Task: estimate the DFT-PBEsol result for orthorhombic ordered AlAs0.5Sb0.5 [Pmn21] (under 1.5 GPa pressure) (remark: without LO-TO splitting).
Answer: top zone-centre optical mode 362 cm⁻¹

Task: estimate the DFT-PBEsol result for orthorhombic LuInO3 [Imma] (remark: without LO-TO splitting).
Answer: top zone-centre optical mode 634 cm⁻¹

Q: What does DFT-PBEsol give for Na5CuSb2 [R-3m] (remark: without LO-TO splitting)?
A: The top zone-centre optical mode is 260 cm⁻¹.

Q: What does MACE-MPA-0 (machine-learned potential) give for cubic V2CrFe [Fm-3m] (remark: without LO-TO splitting)?
A: The top zone-centre optical mode is 280 cm⁻¹.

Q: What does DFT-HSE06 give for trigonal BaCo2F6 [P-31m] (uniaxial strain ε = +1.6% along [11-20]) (remark: without LO-TO splitting)?
A: The top zone-centre optical mode is 439 cm⁻¹.

Q: What does MACE-MPA-0 (machine-learned potential) give for trigonal Sc3LaAl8 [P3m1] (remark: without LO-TO splitting)?
A: The top zone-centre optical mode is 400 cm⁻¹.

Q: What does DFT-PBEsol give for trigonal In3GaAl2N6 [P3m1] (-2.4% isotropic strain within the (0001) plane) (remark: without LO-TO splitting)?
A: The top zone-centre optical mode is 803 cm⁻¹.

Task: estimate the DFT-PBEsol result for monoclinic Pb3S2BrCl [Cm] (remark: without LO-TO splitting).
Answer: top zone-centre optical mode 236 cm⁻¹

Q: What does PET-OMAD-S (machine-learned potential) give for orthorhombic Y2IrSi [Amm2] (remark: without LO-TO splitting)?
A: The top zone-centre optical mode is 330 cm⁻¹.

Task: estimate the rVV10 result for monoclinic Bi2OTe2 [C2/m] (remark: without LO-TO splitting).
Answer: top zone-centre optical mode 474 cm⁻¹

Task: estimate the DFT-PBEsol result for triclinic ordered Mg0.5Cd0.5GeP1.5As0.5 [P1] (+4.5% [010] uniaxial strain, lateral dimensions fixed) (remark: without LO-TO splitting).
Answer: top zone-centre optical mode 350 cm⁻¹

Task: estimate the rVV10 result for triclinic ZrTeSe2S2 [P-1] (remark: without LO-TO splitting).
Answer: top zone-centre optical mode 277 cm⁻¹

Q: What does DFT-PBEsol give for rhombohedral ScGaCO [R-3m] (remark: without LO-TO splitting)?
A: The top zone-centre optical mode is 647 cm⁻¹.

Task: estimate the MACE-MPA-0 (machine-learned potential) result for MnFeNiGa [F-43m] (at 2.5 GPa) (remark: without LO-TO splitting).
Answer: top zone-centre optical mode 241 cm⁻¹

Task: estimate the DFT-PBEsol result for GeNb3C3Sn [R3m] (remark: without LO-TO splitting).
Answer: top zone-centre optical mode 620 cm⁻¹

Task: estimate the DFT-r2SCAN result for cubic NaLuRuH6 [F-43m] (remark: without LO-TO splitting).
Answer: top zone-centre optical mode 1919 cm⁻¹

Task: estimate the DFT-HSE06 result for Pb3MgSeTe3 [Amm2] (remark: without LO-TO splitting).
Answer: top zone-centre optical mode 197 cm⁻¹

Task: estimate the DFT-r2SCAN result for tetragonal CaMgIn [P4/nmm] (under 4 GPa pressure) (remark: without LO-TO splitting).
Answer: top zone-centre optical mode 269 cm⁻¹

Q: What does SevenNet-l3i5 (machine-learned potential) give for cubic CaIr3B [Pm-3m] (remark: without LO-TO splitting)?
A: The top zone-centre optical mode is 464 cm⁻¹.

Q: What does PET-OMat-S (machine-learned potential) give for tetragonal Pd3Ga2 [I4/mmm] (remark: without LO-TO splitting)?
A: The top zone-centre optical mode is 186 cm⁻¹.

Q: What does rVV10 give for Ge2BiSbS5 [R3m] (remark: without LO-TO splitting)?
A: The top zone-centre optical mode is 269 cm⁻¹.

Q: What does DFT-PBEsol give for LaNi2Si2 [I4/mmm] (remark: without LO-TO splitting)?
A: The top zone-centre optical mode is 342 cm⁻¹.

Task: estimate the DFT-r2SCAN result for Pt7Sb [Fm-3m] (remark: without LO-TO splitting).
Answer: top zone-centre optical mode 182 cm⁻¹

Q: What does r2SCAN+rVV10 give for rhombohedral germanium(II) selenide [R-3m] (remark: without LO-TO splitting)?
A: The top zone-centre optical mode is 258 cm⁻¹.
Measurements on GeSe (gamma, hexagonal layered, P63mc) find a highest zone-centre phonon of 269 cm⁻¹ (Raman spectroscopy).